Calculated properties

Formula & Space group & System & Functional & Remark & Ionization potential (IP) [eV] & observed \\
\hline
(11-20) GaAl3Sb4 surface & R3m, No. 160 & t_film = 6.5 Å & HSE06 hybrid DFT & doubtful: the step to a band edge, which was taken from another method's bands, may not hold here & 5.2 & - \\
(10-10) barium chloride surface & P-62m, No. 189 & t_film = 13.8 Å & PBE0@PBE & - & 8.2 & - \\
In3AlGa2S3Se3 & - & freestanding sheet & DFT (PBE) & doubtful & 5.6 & - \\
(11-20) TiGeCSi surface & P3m1, No. 156 & t_film = 3.6 Å & DFT (PBEsol) & - & 3.5 & - \\
Sn2S3Se & Cm, No. 8 & freestanding sheet, thickness 1 layer & DFT-LDA & doubtful & 6.7 & - \\
(11-20) MgCdS2 surface & P3m1, No. 156 & t_film = 6.2 Å & DFT (PBE) & - & 6.2 & - \\
(100) GaAl4As5 surface & Imm2, No. 44 & t_film = 8.0 Å & rSCAN & - & 5.6 & - \\
orthorhombic germanium monosulfide & - & freestanding sheet, thickness 1 layer & r2SCAN meta-GGA & - & 5.2 & GeS (orthorhombic layered, Pnma): ionisation energy 5.74 eV (XPS) \\